Q: What does PBE give for α-quartz SiO2 (space group P3121) (-1% uniaxial strain along [0001])?
A: The theoretical smallest direct gap is 6.159 eV.
In the lab, unstrained SiO2 (P42/mnm) shows an optical gap of 8.75 eV (single crystal, 290 K, optical absorption threshold).

Task: estimate the HSE06@PBE result for CsRbLi4Cl6 (space group C2/m) (+0.5% biaxial strain in the (001) plane).
Answer: theoretical smallest direct gap 6.393 eV